Simulation summary

Within r²SCAN0, Cd4ZnS3Se2 (space group Imm2) is found to have a calculated band gap Eg of 2.67 eV.

RbCsMgBrCl3 (space group I4mm, No. 107) was studied in DD-r²SCANH, where its calculated band gap Eg equals 7.85 eV.

Within LMBJ, CsTlIn2I4 (space group P2/m, No. 10) is found to have a calculated band gap Eg of 2.67 eV.

Within DD-r²SCANH, InGeCrF6 (space group P3, No. 143) (constrained to the InSnCrF6 lattice) is found to have a calculated band gap Eg of 4.18 eV.

Within HSE06 hybrid DFT, Mg2ScCu3 (space group P4/mmm, No. 123) (constrained to the Mg2ScPd3 lattice) is found to have a calculated band gap Eg of 0.00 eV.

CsLaS2 (space group R3m, No. 160) was studied in rSCAN, where its calculated band gap Eg equals 3.00 eV.

Within PBE0, MgCN2 (space group R-3m, No. 166) (+1% equibiaxial strain in (11-20)) is found to have a calculated band gap Eg of 5.68 eV.

GaAlN2 (space group P4/nmm) was studied in HSE06 hybrid DFT, where its calculated band gap Eg equals 3.39 eV.

Within HSE06 hybrid DFT, V4NiPd (space group Cmmm) (-1.5% biaxial strain in the (001) plane) is found to have a calculated band gap Eg of 0.00 eV.

Within r2SCAN meta-GGA, RbNa2F3 (space group Immm, No. 71) is found to have a calculated band gap Eg of 6.44 eV.

CdHg4Zn3Te8 (space group R3m, No. 160) was studied in HISS+SOC, where its calculated band gap Eg equals 0.60 eV.

Ag2HgI4 (space group I-42m, No. 121) was studied in HSE06 hybrid DFT, where its calculated band gap Eg equals 2.35 eV. Measurements on Ag2HgI4 (I-4) find a band gap of 2.45 eV (nanostructure, diffuse reflectance).

NbMoV2C2 (space group P4mm, No. 99) was studied in TPSS, where its calculated band gap Eg equals 0.00 eV.

Within HSE06 hybrid DFT, SrIr5 (space group P6/mmm, No. 191) is found to have a calculated band gap Eg of 0.00 eV.

YZn2Ge (space group P4/mmm, No. 123) (+1.6% equibiaxial strain in (001)) was studied in WC, where its calculated band gap Eg equals 0.00 eV.

Within DFT (PBEsol), Sb3AlN3P (space group P3m1, No. 156) is found to have a calculated band gap Eg of 0.00 eV.

MgSe (space group R3m, No. 160) (under uniaxial strain of +3% in the [1-100] direction) was studied in DFT (PBEsol), where its calculated band gap Eg equals 2.41 eV. As measured, unstrained MgSe (zinc blende, F-43m) has a band gap of 4.05 eV (300 K).

TiPtSi (space group P6_3mc, No. 186) was studied in TASK, where its calculated band gap Eg equals 0.00 eV.

Within r2SCAN meta-GGA, Sr2PtCu3 (space group R-3m, No. 166) (constrained to the Sr2PtPd3 lattice) is found to have a calculated band gap Eg of 0.00 eV.

Within MS1, TiW3 (space group Cmcm, No. 63) is found to have a calculated band gap Eg of 0.00 eV.

Rb2K3AgO2Te (space group Pmm2, No. 25) was studied in DD-r²SCANH, where its calculated band gap Eg equals 3.71 eV.

Mg3Hg3S4Se2 (space group P3m1, No. 156) (constrained to the Cd3Hg3S4Se2 lattice) was studied in B3PW91, where its calculated band gap Eg equals 1.14 eV.

Within DFT (PBEsol), Ba2TiSnS6 (space group Fm-3m) is found to have a calculated band gap Eg of 0.00 eV.

Within OFR2, Ta5Pb (space group Cmmm, No. 65) is found to have a calculated band gap Eg of 0.00 eV.